formula & symmetry & functional & atomic volume [Å³ per atom] & experiment \\
\hline
YGaGeO5 & P21 & r2SCAN & 11 & - \\
Zr3Sb & I-4, #82 & r2SCAN & 23 & - \\
Li4Ge5O12 & C2/c, #15 & r2SCAN & 10 & Li4Ge5O12 (P-1): volume = 9.88 Å³/atom (diffraction) \\
Al2SrSi2 & P-3m1, #164 & r²SCAN+rVV10 & 22 & - \\
Li2SnF6 & P-31m & HSE06 & 11 & - \\
UOI4 & I4/m, #87 & r²SCAN+D4 & 38 & - \\
NiCoSiP & Pmc21, #26 & r2SCAN & 12 & - \\
InAuY2 & Fm-3m, #225 & r2SCAN & 25 & - \\
CoSeBr & Pmmn, #59 & r²SCAN+rVV10 & 21 & - \\
spinel Cd2SiO4 & - & HSE06 & 12 & - \\
W2Tb2C3 & C2/m, #12 & r2SCAN & 15 & - \\
K4Li3Be3BF16 & R3c, #161 & PBEsol & 15 & - \\
BaZnPF & P4/nmm & r2SCAN & 20 & volume = 20.42 Å³/atom (293 K, diffraction) \\
NbTlSBr4 & C2, #5 & r2SCAN & 32 & - \\
ZnPtMg2 & Fm-3m, #225 & r2SCAN & 16 & - \\
VCO4 & C2/m & r²SCAN+D4 & 13 & - \\